crystal	symmetry	system	method	remark	result	experiment
Na2HfBr2I4	C2/m	-	LAK	doubtful: it includes the strain energy of another functional's geometry	formation energy per atom -1.5 eV per atom	-
gallium arsenate (GaAsO₄)	F4̄3m	-	r²SCAN+D3(BJ)	without LO-TO splitting	maximum zone-center phonon frequency (no LO-TO splitting) 1095 cm-1	-
Te₂Se	R3m	-	rev-vdW-DF2	without LO-TO splitting	maximum zone-center phonon frequency (no LO-TO splitting) 194 cm-1	-
Ga3AlP2As2	Fmm2	+5.4% shear strain between [010] and [001]	PET-OMAD-S (machine-learned potential)	-	energy difference ΔE with respect to the unstrained lattice 10.42 meV/atom; τ_shear 2.864 GPa	-
Nb₂MoRu	P4/mmm	-	RPA@r²SCAN	-	formation energy per atom -0.3 eV per atom	-
Pb₂SnCl₆	R3̄m	-	r²SCAN	-	calculated direct gap Eg,dir 3.120 eV	-
SnGe4S2Te3	Cm	-	GGA-PBEsol	-	formation energy per atom -0.2 eV per atom	-
BaFeRhP₂	I4̄m2	-	HSE	-	calculated energy gap 0.0 eV	-
CdSiBi₂	I4̄2d	+2% uniaxial strain along [100]	r²SCAN	without LO-TO splitting	maximum zone-center phonon frequency (no LO-TO splitting) 295 cm-1	-
Sc2Mn3Ir	R-3m	-	HSE	doubtful: it relaxed to a cell whose proportions differ from the given one's by over 8%	elastic tensor component C44 41.79 GPa; maximum spin magnetic moment on a single atom 4.148 μ_B	-
VMnRu₂	P4/mmm	-	r²SCAN-L	-	net magnetic moment μ 0.9 μB per atom	-
La₂PtCuZn₄	Amm2	-	vdW-DF2	-	N(E) within ~0.2 eV of EF 0.601 states/eV per atom	-
γ-silicon nitride	Fd3̄m	-	GGA-PBEsol	without LO-TO splitting	maximum zone-center phonon frequency (no LO-TO splitting) 954 cm-1	Si3N4 (P63/m): highest zone-centre phonon 1047 cm⁻¹ (Raman)
Sr₂HfO₃F₂	P4/nmm	-	BLYP	doubtful: it includes the strain energy of another functional's geometry	formation energy per atom -3.7 eV per atom	-
Zn₃HgS₂Se₂	R3m	-	SevenNet-0 (machine-learned potential)	-	elastic tensor component C44 17.91 GPa; Hill-averaged Poisson ratio 0.337; longitudinal wave velocity of the polycrystalline aggregate 3.919 km/s; aggregate shear-wave velocity VS 1.942 km/s; θD from the mean sound velocity 226.4 K	-
Rb₂ZnGeTe₄	I4̄2m	-	r²SCAN	-	volume 35 Å3/atom	-